AlBa₂O₆Sb in No. 123
functional: DFT (PBEsol)
bulk modulus: 152 GPa

Mo3WS8 in Imm2, +1.5% biaxial strain in the (010) plane
functional: DFT-LDA
remark: doubtful
electron effective mass: 0.60 m0

ordered Ge₀.₂₅Sn₀.₇₅O₂ in No. 12
functional: PET-OMat-S (machine-learned potential)
cell volume per atom: 11.9 Å³/atom

cubic vacancy-ordered double perovskite I₆Rb₂Sn, +1.2% biaxial strain in the (001) plane
functional: HSE06 hybrid DFT
calculated band-gap energy: 0.91 eV

MoNbO₄ in No. 65
functional: revTPSS
calculated band-gap energy: 0.00 eV

ordered Zr₀.₇₅Ti₀.₂₅O₂ in No. 38
functional: DFT (PBE)
calculated lowest direct bandgap: 2.898 eV

ordered Sn₀.₅Si₀.₅O₂ in No. 65, +0.5% uniaxial strain along [100]
functional: DFT (PBE)
distance from Si to its farthest first-shell neighbor: 1.878 Å
average Poisson strain: -0.103 %

SrCaCu2O4 in I4/mmm, +0.5% biaxial strain in the (001) plane
functional: DFT (PBE)
cell volume per atom: 12.9 Å³/atom

BiGaO₃ in No. 161
functional: DFT (PBE)
formation energy: -1.35 eV/atom

ordered Ba₀.₅Ca₀.₅FeO₃ in No. 123, spins ferromagnetic
functional: SCAN
net magnetic moment μ: 0.77 μB per atom

Pb₄S₃SnTe₂ in No. 107, -1% uniaxial strain along [110]
functional: DFT-LDA
strain energy: 1.240 meV per atom
stress along the uniaxial loading direction (positive for tension): -1.395 GPa

AlMnSn₂V in No. 64
functional: DFT (PBE)
largest on-site spin moment: 2.620 μB

AsGa₃PSb in No. 44, +0.5% biaxial strain in the (001) plane
functional: DFT (PBEsol)
strain energy: 0.333 meV per atom
mean biaxial stress (tension positive): 0.537 GPa

SSb₂Te₂ in No. 160
functional: HSE06@PBE
calculated lowest direct bandgap: 0.639 eV

HfSSe in No. 156, -1% biaxial strain in the (0001) plane
functional: HSE06@PBE
calculated lowest direct bandgap: 2.372 eV

Sr2LaNbO6 in Pmm2
functional: DFT (PBEsol)
formation energy: -2.95 eV/atom

Ba₂BiO₆Ta in No. 87
functional: HSE06@PBE
calculated band-gap energy: 3.94 eV
expt.: Ba2BiO6Ta (R-3): band gap = 3.2 eV (film, 40 nm, optical absorption)

As₂Ga₃N in No. 156
functional: DFT (PBE)
θD from the mean sound velocity: 315.2 K

CrVO4-type PVO4 in Cmcm, -3.6% uniaxial strain along [100]
functional: PW91
remark: not the ground state
net magnetic moment μ: 0.33 μB per atom

O₂PbSeZr in No. 123, on the lattice of BaZrO2Se
functional: HSE06 hybrid DFT
calculated lowest direct bandgap: 1.926 eV

F₂STa in No. 123
functional: PET-MAD-S 1.6 (machine-learned potential)
bulk modulus: 111 GPa

AlLaO₇Si₂ in No. 5
functional: revTPSS
hole effective mass (harmonic mean over directions): 1.619 m0

F₄K₂Mn in No. 139
functional: DFT-LDA
net magnetic moment μ: 0.71 μB per atom

kyanite (Al₂O₅Si)
functional: rigid-ion Morse (force field)
cell volume per atom: 9.1 Å³/atom
expt.: volume = 9.19 Å³/atom (diffraction)

AlAsIr₂Pd₂ in No. 99
functional: PET-MAD-S 1.6 (machine-learned potential)
remark: without LO-TO splitting
highest phonon wavenumber at q = 0 (without LO–TO splitting): 425 1/cm

delta-Pd2Al3 in P-3m1
functional: r2SCAN meta-GGA
formation energy: -0.82 eV/atom

K2ZnZrSe4 in F-43m
functional: DFT-LDA
formation energy: -0.74 eV/atom

Cd4S2SeTe in C2/m
functional: DFT (PBEsol)
cell volume per atom: 22.0 Å³/atom

WSe2, sheet
functional: DFT (PBEsol)
average in-plane Young's modulus of the sheet: 125.3 N/m

Pb2SSe in C2/m
functional: PET-MAD-S 1.6 (machine-learned potential)
shear modulus (VRH average): 24.74 GPa
isotropic Young's modulus in the Voigt–Reuss–Hill (VRH) scheme: 64.06 GPa
ν_VRH: 0.294
longitudinal sound velocity vl (polycrystalline): 3.309 km/s
transverse wave speed cT in a polycrystalline solid: 1.786 km/s
θD from the mean sound velocity: 195.2 K

RuNiAl4 in R-3m
functional: SCAN
DOS near EF (about ±0.2 eV): 0.534 states/eV per atom

O₈ScSi₂Ta in No. 119, +0.75% biaxial strain in the (110) plane
functional: rSCAN
electron effective mass: 1.68 m0